compound	space group	case	functional	remark	result	lab value
IrB₂	Pmmn	at 15 GPa	DFT-r2SCAN	-	N(E) within ~0.2 eV of E_F 0.250 states/eV per atom	-
TaRu₄Au	F4̄3m	on the lattice of TaFe4Au	DFT-HSE06	-	N(E) within ~0.2 eV of E_F 0.868 states/eV per atom; Hill-averaged shear modulus G_H 91.56 GPa; VRH-averaged elastic modulus E 254.7 GPa; elastic stiffness c11 488.2 GPa; elastic stiffness c12 339.1 GPa; elastic stiffness c44 105.0 GPa	-
HfZrTi₂Fe₂Ru₂	P4̄m2	-	WC	-	N(E) within ~0.2 eV of E_F 0.312 states/eV per atom	-
Zr6AlGaN2	Amm2	-	DFT-PBEsol	-	N(E) within ~0.2 eV of E_F 0.613 states/eV per atom	-
UWN₄	P4/mmm	-	WC	-	N(E) within ~0.2 eV of E_F 0.373 states/eV per atom	-
MgAgAs-type ErNiSb	-	+2% biaxial strain in the (110) plane, other dimensions held	HSE12s	-	N(E) within ~0.2 eV of E_F 0.030 states/eV per atom; spin polarization near the Fermi level 16.42 %; max. atomic spin moment m_s 3.040 μB	-
PdAgZnAl	F-43m	-	optB88-vdW	-	N(E) within ~0.2 eV of E_F 0.281 states/eV per atom; ⟨v_F⟩ 12.16 10⁵ m/s	-
Ag	R-3m	-	DFT-r2SCAN	-	N(E) within ~0.2 eV of E_F 0.262 states/eV per atom; ⟨v_F⟩ 14.17 10⁵ m/s	-
V₅Te₂	I4/mmm	-	vdW-DF3-opt1	-	N(E) within ~0.2 eV of E_F 0.963 states/eV per atom	-
LiTmNiSn	F4̄3m	-	DFT-PBEsol	-	N(E) within ~0.2 eV of E_F 2.401 states/eV per atom; ⟨v_F⟩ 0.670 10⁵ m/s; spin polarization near the Fermi level -86.03 %; max. atomic spin moment m_s 1.464 μB	-
MnCoGe	P6₃/mmc	-	DFT-HSE06	-	N(E) within ~0.2 eV of E_F 0.224 states/eV per atom; spin polarization near the Fermi level -4.87 %; max. atomic spin moment m_s 3.680 μB	ordered moment = 2.4 μB (hexagonal Ni2In-type, for Mn, NMR)
Os3Si	Fm-3m	-	DFT-PBEsol	-	N(E) within ~0.2 eV of E_F 1.361 states/eV per atom; ⟨v_F⟩ 2.889 10⁵ m/s	-
AlB2-type NbB2	P6/mmm	+2.4% biaxial strain in the (10-10) plane	DFT-r2SCAN	-	N(E) within ~0.2 eV of E_F 0.361 states/eV per atom; ⟨v_F⟩ 8.015 10⁵ m/s; strain energy per atom 19.94 meV/atom; mean biaxial stress (tension positive) 13.93 GPa	-
WAlS4	Cmmm	-	DFT (LDA)	-	N(E) within ~0.2 eV of E_F 0.626 states/eV per atom	-
HfTiRhAu₃	P4mm	-	SCAN	-	N(E) within ~0.2 eV of E_F 0.565 states/eV per atom	-
CaCuFeGe2	I-4m2	-	DFT (LDA)	not the ground state	N(E) within ~0.2 eV of E_F 0.754 states/eV per atom; spin polarization near the Fermi level -28.77 %; max. atomic spin moment m_s 1.692 μB	-
Ba₂In₇Sn	P4̄m2	-1.5% uniaxial strain along [110]	PBEsol+D3(BJ)	doubtful	N(E) within ~0.2 eV of E_F 0.297 states/eV per atom	-
VTe₂	P6₃mc	-	r2SCAN+rVV10	-	N(E) within ~0.2 eV of E_F 0.694 states/eV per atom; spin polarization near the Fermi level 74.64 %; max. atomic spin moment m_s 1.594 μB	-
GaIn₃N₂Sb₂	Pm	+1.2% uniaxial strain along [001]	DFT-HSE06	doubtful: the average over energy may be far from the value at the Fermi level itself, and can even change the other way	N(E) within ~0.2 eV of E_F 0.243 states/eV per atom	-
BaTiS₃	Pm3̄m	-	TPSS	-	N(E) within ~0.2 eV of E_F 0.211 states/eV per atom	-
Ga₅N₂PAs₂	R3m	-	DFT-PBEsol	-	N(E) within ~0.2 eV of E_F 0.059 states/eV per atom	-
WMoCo	P3m1	-	optB88-vdW+SOC	-	N(E) within ~0.2 eV of E_F 1.030 states/eV per atom; max. atomic spin moment m_s 0.964 μB; magnitude of the largest atomic orbital magnetic moment 0.083 μB	-
Zr₃NbAl₂C₂	P3m1	+1% biaxial strain in the (0001) plane	DFT-PBEsol	-	N(E) within ~0.2 eV of E_F 0.378 states/eV per atom; strain energy per atom 2.697 meV/atom; mean biaxial stress (tension positive) 2.633 GPa	-
Ca₄Cu₃Zn	Pmm2	-	DFT (LDA)	-	N(E) within ~0.2 eV of E_F 0.614 states/eV per atom	-